Crystal; Symmetry; System; experiment; Method; Remark; Result
ferroelectric LiNbO3; R3c; -1.5% biaxial strain parallel to (0001); unstrained LiNbO3 (R3c): smallest direct gap = 4.12 eV (optical absorption); HSE06; -; calculated smallest direct gap 4.962 eV
Si2CGe; R3m; -1.5% uniaxial strain parallel to [0001]; -; PBE; -; "density of states at the Fermi level 0.210 states/eV per atom; mean Fermi velocity 6.683 10⁵ m/s; energy relative to the unstrained cell 1.991 meV/atom; uniaxial stress, positive in tension -2.607 GPa"
MgZnSeTe; R3m; -; -; PBEsol; without LO-TO splitting; highest zone-center phonon 272 cm⁻¹
Au2P3; C2/m; +3% uniaxial strain along [001]; -; PBEsol; -; "energy relative to the unstrained cell 3.276 meV/atom; uniaxial stress, positive in tension 1.928 GPa"
SrGeSe3; R32; -; -; PBE; -; "density 4.621 g/cm³; mean distance to the nearest neighbour 2.713 Å; lattice constant a 7.417 Å; lattice constant c 17.98 Å; mean distance from the Se site to its 2 nearest neighbours 2.665 Å"
Mg4CdPdAs4; Pm; -; -; PBEsol; -; "density 5.022 g/cm³; mean distance to the nearest neighbour 2.625 Å; lattice constant a 6.855 Å; lattice constant b 4.177 Å; lattice constant c 7.112 Å; β of the conventional cell 91.13 °"
Na3ScF2Br4; I4/mmm; -; -; r2SCAN; -; "lattice constant a 9.282 Å; lattice constant c 8.118 Å; density 2.239 g/cm³; mean distance to the nearest neighbour 2.439 Å"
NbZrCN; P4/mmm; -0.5% uniaxial strain along [100]; -; r2SCAN; -; "density of states at the Fermi level 0.341 states/eV per atom; mean Fermi velocity 8.155 10⁵ m/s"
MgCd2SeTe2; Cm; +3% uniaxial strain parallel to [010]; -; PBEsol; -; volume 31.9 Å³ per atom
LuVIn; Fmm2; -; -; MACE-MPA-0 (machine-learned potential); -; volume 21.5 Å³ per atom
FePtNi6; Pmm2; -; -; LDA; doubtful: it includes the strain energy of another functional's geometry; formation energy -0.03 eV per atom
W3Ti4MoSi8; Pm; +1.6% (010) biaxial strain, out-of-plane dimension fixed; -; rev-vdW-DF2; -; density of states within about 0.4 eV of the Fermi level 0.669 states/eV per atom
Ag2PbSnS4; C2/m; -; -; PBE+D3; -; calculated band gap 0.00 eV
SnSi3; P3m1; +1.6% biaxial strain parallel to (0001); -; revPBE; -; volume 24.9 Å³ per atom
SrCaNb2O6; Imm2; -; -; SevenNet-l3i5 (machine-learned potential); -; formation energy -2.74 eV per atom
GeCO4; P4/nbm; -; -; LDA; doubtful; density of states within about 0.4 eV of the Fermi level 0.464 states/eV per atom
Lu2ScIn9; P-3m1; -; -; PBE; -; volume 24.2 Å³ per atom
Sn3S4Se2; P-3m1; +1.5% (0001) biaxial strain, out-of-plane dimension fixed; -; PBE+D3(BJ); -; hole mass (harmonic mean over directions) 0.728 m_e
SiO2; Ama2; -1% biaxial strain in the (100) plane; SiO2 (amorphous): electron mass = 0.5 m_e (film, tunnelling effective mass, thermally grown thin oxide, Fowler-Nordheim tunnelling); PBEsol; -; electron effective mass 0.55 electron masses
wurtzite MgSe; P63mc; -; -; PBEsol; without LO-TO splitting; highest zone-center phonon 289 cm⁻¹
Sn6S3SeTe2; C2/m; -; -; LDA; -; volume 25.7 Å³ per atom
Y2Sc5GaN8; P4/mmm; -; -; SevenNet-l3i5 (machine-learned potential); -; lowest optical phonon at the zone centre (negative if imaginary) -100.8 cm⁻¹
MgBi; P-6m2; -2% biaxial strain parallel to (0001); -; LDA; -; lowest optical phonon at the zone centre (negative if imaginary) 109.5 cm⁻¹
Ga2PAs; R3m; R3m ordered phase, 12% dissimilar pairs; -; PET-MAD-S 1.6 (machine-learned potential); -; formation energy -0.47 eV per atom